DFT results

CaTeSe2 [P4mm] by PET-OMat-S (machine-learned potential) -> volume 28 Å³/atom
USb2 [P4/nmm], +1.5% uniaxial strain along [100] by SevenNet-0 (machine-learned potential) -> volume 27 Å³/atom; vs measured: unstrained USb2 (P4/nmm): volume 26.59 Å³/atom (diffraction)
ZnSiSe [P3m1] by PBEsol -> volume 18 Å³/atom
Y6FeO12 [R-3] by PBEsol -> volume 13 Å³/atom
PtNiGe2 [Pm] by r2SCAN -> volume 15 Å³/atom
PbZnSSe [R3m] by PET-OMAD-S (machine-learned potential) -> volume 27 Å³/atom
PoSe3 [Im-3m], +0.75% equibiaxial strain in (001) by PBEsol -> volume 25 Å³/atom
Ba2Ru2O7 [Fd-3m] by SevenNet-0 (machine-learned potential) -> volume 14 Å³/atom
MoSnPt3Se10 [P3m1] by rVV10 -> volume 23 Å³/atom
TiFeIr6 [P-6m2] by r2SCAN (remark: not the ground state) -> volume 14 Å³/atom
Xe [Im-3m] by r2SCAN+D3(BJ) -> volume 63 Å³/atom
Nb2Pd [Fmmm] by r2SCAN -> volume 17 Å³/atom
C14H16Ag2N6O8 [P-1] by LDA -> volume 9 Å³/atom; vs measured: volume 10.18 Å³/atom (153 K, diffraction)
K2GeBr4 [I4/mmm] by r2SCAN -> volume 35 Å³/atom
MgHgS2 [Cm] by LDA -> volume 23 Å³/atom
Ti4AlC2Se [P-6m2] by PBEsol -> volume 13 Å³/atom